{"formula": "HfMoSe3Te", "sg": "P3m1", "xc": "PBEsol+DMFT", "largest long-lived d-shell local moment in the paramagnetic state [μB]": 0.304, "largest unscreened (instantaneous) d-shell local moment [μB]": 1.930, "QP mass enhancement": 1.192}
{"formula": "Lu2GeSe", "sg": "R-3m", "case": "on the lattice of Lu2SiSe", "xc": "r²SCAN-L", "calculated band-gap energy [eV]": 0.0}
{"formula": "LaCu₃Al₂", "sg": "P6/mmm", "case": "at the lattice parameters of LaAg₃Al₂", "xc": "HSE12s", "calculated band-gap energy [eV]": 0.0}
{"formula": "RhNiAgIn3", "sg": "Amm2", "xc": "vdW-DF", "D(E) averaged from about 0.2 eV below to about 0.2 eV above E_F [states/eV per atom]": 0.446}
{"formula": "NiTa₂Br₁₂", "sg": "P1̄", "xc": "r²SCAN+rVV10", "calculated band-gap energy [eV]": 1.5}
{"formula": "C10H6Te2", "sg": "P-1", "xc": "rVV10", "m_h* (harmonic average over directions) [mₑ]": 1.516}
{"formula": "TiS₃", "sg": "P2₁/m", "case": "[010]–[001] shear strain: +1.5%", "xc": "DFT-LDA", "elastic strain energy [meV atom⁻¹]": 0.345, "shear stress σ_s [GPa]": 0.419}
{"formula": "L10 NiPt", "sg": "P4/mmm", "xc": "GGA-PBEsol", "D(E) averaged from about 0.2 eV below to about 0.2 eV above E_F [states/eV per atom]": 1.583, "⟨v_F⟩ [10⁵ m/s]": 3.063, "spin polarisation near the Fermi level [%]": -37.31, "largest on-site spin moment [μB]": 0.633, "orbital magnetic moment of the most magnetic element [μB]": 0.016, "experiment": "Ni0.5Pt0.5 (alloy, Fm-3m): ordered moment = 0.28 μB (for Ni, magnetic diffuse neutron scattering)"}
{"formula": "MoCo₄Al₅", "sg": "P4/mmm", "xc": "WC", "D(E) averaged from about 0.2 eV below to about 0.2 eV above E_F [states/eV per atom]": 0.649}
{"formula": "Zr₅Cu₃", "sg": "P4/mmm", "case": "(001) biaxial strain, ε = +1.5%", "xc": "MS-PBEl", "D(E) averaged from about 0.2 eV below to about 0.2 eV above E_F [states/eV per atom]": 0.895, "elastic strain energy [meV atom⁻¹]": 3.550, "direction-averaged in-plane stress σ_ip (positive for tension) [GPa]": 2.101}
{"formula": "AlInB8P6Sb4", "sg": "Pm", "case": "+2% uniaxial strain along [010], other dimensions held", "xc": "HSE06 hybrid DFT", "calculated band-gap energy [eV]": 0.9}
{"formula": "K₂MoO₄", "sg": "Fd3̄m", "xc": "HSE06 hybrid DFT", "calculated band-gap energy [eV]": 6.3}
{"formula": "Li₂Ge₂Se₃", "sg": "C2/m", "xc": "MS2", "formation energy [eV atom⁻¹]": -0.6}
{"formula": "ZrHg₂Sb", "sg": "I4̄m2", "case": "(001) biaxial strain, ε = -2.4%", "xc": "SCAN+rVV10", "volume per atom [Å3/atom]": 21}
{"formula": "SrO₂", "sg": "Pnma", "xc": "PBEsol+D3(BJ)", "calculated band-gap energy [eV]": 2.6}
{"formula": "Gd₄PtHg₂Ga", "sg": "Pmmm", "xc": "r2SCAN meta-GGA", "volume per atom [Å3/atom]": 24}
{"formula": "HgCdTe₂", "sg": "P6₃mc", "xc": "r2SCAN meta-GGA", "C33 [GPa]": 68.46, "C44 [GPa]": 11.68, "Hill-averaged Poisson ratio": 0.345, "isotropic aggregate V_P [km s⁻¹]": 2.969, "transverse wave speed c_T in a polycrystalline solid [km s⁻¹]": 1.444, "Debye temperature from elastic constants [K]": 147.3}
{"formula": "C6H11AuCl2S3", "sg": "P212121", "case": "+2% uniaxial strain along [001]", "xc": "r²SCAN+D3(BJ)-ATM", "calculated band-gap energy [eV]": 3.6}
{"formula": "CdAu₄As₂", "sg": "R3̄m", "xc": "MGGAC", "D(E) averaged from about 0.2 eV below to about 0.2 eV above E_F [states/eV per atom]": 0.192}
{"formula": "C12H11Cl3CoN6", "sg": "P-1", "case": "at 0.5 GPa", "xc": "PBEsol+DMFT", "largest long-lived d-shell local moment in the paramagnetic state [μB]": 2.832, "largest unscreened (instantaneous) d-shell local moment [μB]": 2.865}
{"formula": "La₂Ru₂GaSi", "sg": "P4mm", "xc": "HSE12s+SOC", "calculated band-gap energy [eV]": 0.0}
{"formula": "SnPt₂SSe₅", "sg": "P3m1", "xc": "r²SCAN+D3(BJ)", "D(E) averaged from about 0.2 eV below to about 0.2 eV above E_F [states/eV per atom]": 0.089}
{"formula": "Mg₂NiCu₃", "sg": "R3̄m", "xc": "EAM (force field)", "C44 [GPa]": 36.20, "Hill-averaged Poisson ratio": 0.346, "isotropic aggregate V_P [km s⁻¹]": 5.487, "transverse wave speed c_T in a polycrystalline solid [km s⁻¹]": 2.664, "Debye temperature from elastic constants [K]": 360.5}
{"formula": "KP₃O₈", "sg": "C2/m", "xc": "TPSS", "CBM effective mass [mₑ]": 0.75}